Computed values

We ran DFT-PBEsol on MnFe2PdNi2 in Pmmm (at 3 GPa) and found that its cell volume per atom is 11.5 Å^3/atom.

When trigonal Hg2 K1 Sb2 Tl1 in P-3m1 is calculated with vdW-DF2, the cell volume per atom is 37.9 Å^3/atom.

When orthorhombic In4 Se3 in Pnnm is calculated with PET-MAD-S 1.6 (machine-learned potential), the cell volume per atom is 28.3 Å^3/atom.

When orthorhombic Ni5 Pd3 in Cmmm is calculated with DFT-r2SCAN, the cell volume per atom is 12.4 Å^3/atom.

We ran MACE-MPA-0 (machine-learned potential) on MoRuCo in P63/mmc (+0.75% uniaxial strain along [1-100]) and found that its cell volume per atom is 13.3 Å^3/atom.

We ran PET-OMAD-S (machine-learned potential) on tetragonal Ag4 Ba2 Cu1 Ge3 in P-4m2 (+1% biaxial strain in the (001) plane) and found that its cell volume per atom is 22.0 Å^3/atom.

We ran vdW-DF3-opt1 on tetragonal Hf4 Ru5 Zn1 in P4/mmm and found that its cell volume per atom is 15.9 Å^3/atom.

We ran DFT-r2SCAN on HgAsP in R3m and found that its cell volume per atom is 26.1 Å^3/atom.

When orthorhombic Ag1 Hf1 Pd6 in Amm2 is calculated with DFT-PBEsol (remark: doubtful: it relaxed to a cell whose proportions differ from the given one's by over 8%), the cell volume per atom is 15.3 Å^3/atom.

We ran DFT-PBEsol on Y4Au4SiGe3 in Cm and found that its cell volume per atom is 20.1 Å^3/atom.

When rhombohedral Mg4 Pd1 Zn2 in R-3m is calculated with MACE-MPA-0 (machine-learned potential), the cell volume per atom is 18.8 Å^3/atom.

We ran DFT-HSE06 on tetragonal Bi1 Ca1 P1 Sr2 in P4/mmm (at 3 GPa) and found that its cell volume per atom is 33.3 Å^3/atom.

When rhombohedral Cl6 In1 Na2 Sc1 in R3 (R3 order with 25% unlike pairs) is calculated with DFT-PBEsol, the cell volume per atom is 25.6 Å^3/atom.

We ran DFT-PBEsol on HgTe in F-43m and found that its cell volume per atom is 34.5 Å^3/atom. Experiment gives HgTe (F-43m) a volume of 33.50 Å³/atom (diffraction).

We ran DFT-r2SCAN on monoclinic In4 Ni3 Pt1 Sr4 in Pm and found that its cell volume per atom is 23.6 Å^3/atom.

When tetragonal Ir1 Rh1 Ru4 Si2 in P-4m2 is calculated with DFT-PBEsol, the cell volume per atom is 13.4 Å^3/atom.

We ran DFT-r2SCAN on Ag6GeSO8 in I41/amd (+0.5% biaxial strain in the (001) plane) and found that its cell volume per atom is 14.0 Å^3/atom. Measurements on unstrained Ag6GeSO8 (I41/amd) find a volume of 14.42 Å³/atom (diffraction).

When scheelite-type NaO<sub>4</sub>I (+0.5% biaxial strain in the (001) plane) is calculated with DFT (LDA), the cell volume per atom is 13.1 Å^3/atom. Measurements on unstrained NaO4I (I41/a) find a volume of 14.18 Å³/atom (diffraction).

When CoNi2Si3 in P4/mmm is calculated with OFR2, the cell volume per atom is 10.7 Å^3/atom.

We ran MACE-MPA-0 (machine-learned potential) on tetragonal Ge1 Pt1 Si1 in P4<sub>2</sub>/mmc and found that its cell volume per atom is 17.6 Å^3/atom.

When monoclinic Al6 As1 Ga2 N4 Sb3 in Cm is calculated with DFT-PBEsol, the cell volume per atom is 18.1 Å^3/atom.

We ran DFT-PBEsol on tetragonal Ag1 Al4 Co3 in P4/mmm and found that its cell volume per atom is 12.4 Å^3/atom.

When tetragonal Si1 Sn1 in I-4 (-1.6% biaxial strain in the (001) plane) is calculated with DFT-PBEsol, the cell volume per atom is 26.1 Å^3/atom.

When tetragonal S4 Te1 Zn5 in I-4 is calculated with Stillinger-Weber (force field), the cell volume per atom is 21.6 Å^3/atom.

When rhombohedral As4 Cd1 Ga4 Se1 in R3m (+1% uniaxial strain along [11-20]) is calculated with DFT-r2SCAN, the cell volume per atom is 23.9 Å^3/atom.

When monoclinic C<sub>6</sub>H<sub>14</sub>Se<sub>5</sub> in C2 (at 3 GPa) is calculated with PET-OMat-S+D3(BJ) (machine-learned potential), the cell volume per atom is 10.4 Å^3/atom.

When trigonal Al3 Cu3 Ir2 in P3m1 (+0.5% biaxial strain in the (0001) plane) is calculated with DFT (LDA), the cell volume per atom is 13.9 Å^3/atom.

When trigonal Mg3 Se5 Te1 Zn3 in P3m1 is calculated with SevenNet-l3i5 (machine-learned potential), the cell volume per atom is 26.5 Å^3/atom.

When monoclinic Ag1 Cu1 In2 S3 Te1 in Cm is calculated with DFT-r2SCAN, the cell volume per atom is 24.8 Å^3/atom.

We ran DFT-PBEsol on rhombohedral Al1 N1 in R3m and found that its cell volume per atom is 10.5 Å^3/atom. In the lab, Al1 N1 (P63mc) shows a volume of 10.43 Å³/atom (diffraction).

When PuAu5 in P6/mmm is calculated with DFT (LDA), the cell volume per atom is 19.5 Å^3/atom.

We ran rev-vdW-DF2 on trigonal Bi2 Ge1 S7 Sb2 in P3m1 and found that its cell volume per atom is 24.3 Å^3/atom.